Computed values

In3Se4 in C2/m, monoclinic | r2SCAN+D3(BJ) | unit-cell parameter a: 6.917 angstrom | lattice parameter b: 4.000 angstrom | c lattice constant: 12.98 angstrom | ρ_calc: 6.204 g/cm^3 | average distance from each atom to its closest neighbor: 2.721 angstrom | mean interatomic distance between selenium and its 3 nearest neighbouring atoms: 2.737 angstrom
Ga4Ru3Fe in P4/mmm, tetragonal | r2SCAN | unit-cell parameter a: 3.061 angstrom | c lattice constant: 11.43 angstrom | ρ_calc: 9.889 g/cm^3 | average distance from each atom to its closest neighbor: 2.566 angstrom | mean interatomic distance between ruthenium and its 8 nearest neighbouring atoms: 2.602 angstrom
SiTeI in C2/m, monoclinic, selenium atom occupying a tellurium lattice site (SeTe), 5.56% Se doping | r2SCAN+D3(BJ) | unit-cell parameter a: 15.07 angstrom | lattice parameter b: 3.897 angstrom | c lattice constant: 8.006 angstrom | average of the 2 shortest interatomic distances from the doping site: 2.329 angstrom | per-atom volume change ΔV/V_0: -0.652 %
hexagonal WC in P-6m2, hexagonal, sulfur atom occupying a carbon lattice site (SC), site fraction 1/18 | r2SCAN | unit-cell parameter a: 2.932 angstrom | c lattice constant: 2.853 angstrom | average of the 6 shortest interatomic distances from the doping site: 2.305 angstrom | per-atom volume change ΔV/V_0: 1.989 %
Au4Cu5 in I4/mmm | PBEsol | unit-cell parameter a: 8.087 angstrom | c lattice constant: 3.828 angstrom
tetragonal CaSi2 | r2SCAN | unit-cell parameter a: 4.266 angstrom | c lattice constant: 13.50 angstrom; vs expt.: a = 4.283, c = 13.53 Å (α-ThSi2 type)
lisiguangite (BiPtCuS3) | HSE06 | unit-cell parameter a: 4.998 angstrom | lattice parameter b: 7.739 angstrom | c lattice constant: 12.76 angstrom | ρ_calc: 7.591 g/cm^3 | average distance from each atom to its closest neighbor: 2.366 angstrom | minimum interatomic distance: 2.304 angstrom; vs expt.: a = 4.925, b = 7.715, c = 12.838 Å (diffraction, on the paper's own axes)
ScVFe4 in F-43m, Lu substituting for Sc, 1 in 4 | r2SCAN (remark: doubtful) | unit-cell parameter a: 6.937 angstrom | average of the 16 shortest interatomic distances from the doping site: 2.928 angstrom | per-atom volume change ΔV/V_0: 1.163 %
1T-TaSe2 in P-3m1, trigonal | r2SCAN+D3(BJ) | unit-cell parameter a: 3.484 angstrom | c lattice constant: 6.295 angstrom | ρ_calc: 8.503 g/cm^3 | average distance from each atom to its closest neighbor: 2.591 angstrom | mean interatomic distance between tantalum and its 6 nearest neighbouring atoms: 2.591 angstrom; vs expt.: a = 3.477, c = 6.272 Å (1T), density 8.569 g/cm³ (1T)
VInMg2O6 in R3, rhombohedral | PBEsol | unit-cell parameter a: 5.165 angstrom | c lattice constant: 13.79 angstrom
KMnF3 in Pnma | r2SCAN (remark: not the ground state) | unit-cell parameter a: 5.894 angstrom | lattice parameter b: 8.354 angstrom | c lattice constant: 5.915 angstrom; vs expt.: a = 5.888 Å (10 K, neutron powder diffraction, on the paper's own axes)
SnTi3 in I4/mmm, tetragonal | r2SCAN | unit-cell parameter a: 4.040 angstrom | c lattice constant: 8.794 angstrom | ρ_calc: 6.069 g/cm^3 | average distance from each atom to its closest neighbor: 2.857 angstrom | minimum interatomic distance: 2.857 angstrom; vs expt.: SnTi3 (P63/mmc): density 6 g/cm³
Si4C3Ge in Pmc2_1, orthorhombic | HSE06 | unit-cell parameter a: 6.601 angstrom | lattice parameter b: 5.631 angstrom | c lattice constant: 5.340 angstrom | ρ_calc: 3.697 g/cm^3 | average distance from each atom to its closest neighbor: 1.958 angstrom | minimum interatomic distance: 1.898 angstrom
LaKS2 in R-3m, rhombohedral, bismuth atom occupying a lanthanum lattice site (BiLa), site fraction 1/7 | HSE06 | unit-cell parameter a: 4.259 angstrom | c lattice constant: 22.06 angstrom | average of the 6 shortest interatomic distances from the doping site: 2.861 angstrom | per-atom volume change ΔV/V_0: -0.961 %
ordered HfS0.5Te1.5 in Pm, monoclinic, arsenic atom occupying a tellurium lattice site (AsTe) (site 2 of 3), site fraction 1/12 | r2SCAN+D3(BJ) | unit-cell parameter a: 6.660 angstrom | lattice parameter b: 3.843 angstrom | c lattice constant: 6.675 angstrom | average of the 3 shortest interatomic distances from the doping site: 2.633 angstrom | per-atom volume change ΔV/V_0: -2.353 %
ordered KNaS0.5Se0.5 in P4mm, tetragonal | r2SCAN | unit-cell parameter a: 4.652 angstrom | c lattice constant: 7.572 angstrom
ordered In0.1Al0.9Sb in P1, triclinic | r2SCAN | unit-cell parameter a: 4.397 angstrom | lattice parameter b: 7.617 angstrom | c lattice constant: 18.08 angstrom
Zn2CdSTe2 in I-4m2, tetragonal | r2SCAN | unit-cell parameter a: 4.252 angstrom | c lattice constant: 18.12 angstrom
Ag3NbSe2Te2 in Cmm2, Cd substituting for Ag (site 2 of 2), 1 in 12 | r2SCAN | unit-cell parameter a: 8.764 angstrom | lattice parameter b: 9.294 angstrom | c lattice constant: 6.269 angstrom | average of the 4 shortest interatomic distances from the doping site: 2.730 angstrom | per-atom volume change ΔV/V_0: 1.652 %
In3PdIrTi3 in P-6, hexagonal, zirconium atom occupying a titanium lattice site (ZrTi), site fraction 1/9 | r2SCAN | unit-cell parameter a: 7.308 angstrom | c lattice constant: 3.176 angstrom | average of the 12 shortest interatomic distances from the doping site: 3.009 angstrom | per-atom volume change ΔV/V_0: 2.153 %
ZnLiKO2 in C2/m, monoclinic, bismuth atom occupying a zinc lattice site (BiZn), site fraction 1/6 | r2SCAN | unit-cell parameter a: 11.11 angstrom | lattice parameter b: 3.371 angstrom | c lattice constant: 8.345 angstrom | average of the 4 shortest interatomic distances from the doping site: 2.405 angstrom | per-atom volume change ΔV/V_0: 7.430 %
PdTiSi in Pnma, orthorhombic, zinc atom occupying a palladium lattice site (ZnPd), 25% Zn doping | r2SCAN | unit-cell parameter a: 6.335 angstrom | lattice parameter b: 3.754 angstrom | c lattice constant: 7.401 angstrom | average of the 12 shortest interatomic distances from the doping site: 2.751 angstrom | per-atom volume change ΔV/V_0: -0.193 %
H2PbAlO2F3 in P-1, triclinic | HSE06 | unit-cell parameter a: 5.044 angstrom | lattice parameter b: 6.404 angstrom | c lattice constant: 6.849 angstrom | ρ_calc: 5.308 g/cm^3 | average distance from each atom to its closest neighbor: 1.479 angstrom | minimum interatomic distance: 0.973 angstrom; vs expt.: a = 6.27, b = 6.821, c = 5.057 Å (X-ray diffraction, on the paper's own axes), density 5.36 g/cm³ (artroeite, single crystal, specific gravity)
ordered ScTa0.5Nb0.5O4 in Immm, orthorhombic | r2SCAN | unit-cell parameter a: 6.258 angstrom | lattice parameter b: 6.670 angstrom | c lattice constant: 6.862 angstrom
Al3CuRu2 in P4/nmm, tetragonal | r2SCAN | unit-cell parameter a: 4.239 angstrom | c lattice constant: 8.760 angstrom
MoLa2O6 in P2_1/c, monoclinic, chromium atom occupying a molybdenum lattice site (CrMo), site fraction 1/4 | r2SCAN | unit-cell parameter a: 5.510 angstrom | lattice parameter b: 6.266 angstrom | c lattice constant: 9.050 angstrom | average of the 6 shortest interatomic distances from the doping site: 1.830 angstrom | per-atom volume change ΔV/V_0: -2.189 %
Fe3Ge in Fm-3m, cubic, sodium atom occupying an iron lattice site (NaFe) (next to 4 Fe and 4 Ge), site fraction 1/24 | r2SCAN | unit-cell parameter a: 5.808 angstrom | average of the 8 shortest interatomic distances from the doping site: 2.643 angstrom | per-atom volume change ΔV/V_0: 2.938 %
InGa3BP5 in Cm | PBEsol | unit-cell parameter a: 6.538 angstrom | lattice parameter b: 3.787 angstrom | c lattice constant: 15.77 angstrom | ρ_calc: 4.203 g/cm^3 | average distance from each atom to its closest neighbor: 2.256 angstrom | mean interatomic distance between gallium and its 4 nearest neighbouring atoms: 2.333 angstrom
SrCuSeF in P4/nmm | r2SCAN | unit-cell parameter a: 4.051 angstrom | c lattice constant: 8.841 angstrom; vs expt.: a = 4.063, c = 8.842 Å (diffraction)
Sc3InO in R-3m, P substituting for O, 1 in 7 | r2SCAN | unit-cell parameter a: 6.356 angstrom | c lattice constant: 7.784 angstrom | average of the 6 shortest interatomic distances from the doping site: 2.409 angstrom | per-atom volume change ΔV/V_0: 4.155 %
AlSb in P4_2/mnm, tetragonal | r2SCAN | unit-cell parameter a: 7.520 angstrom | c lattice constant: 4.382 angstrom
RhGdSi in Pnma, orthorhombic | PBEsol | unit-cell parameter a: 7.013 angstrom | lattice parameter b: 4.278 angstrom | c lattice constant: 7.067 angstrom | ρ_calc: 9.030 g/cm^3 | average distance from each atom to its closest neighbor: 2.597 angstrom | minimum interatomic distance: 2.429 angstrom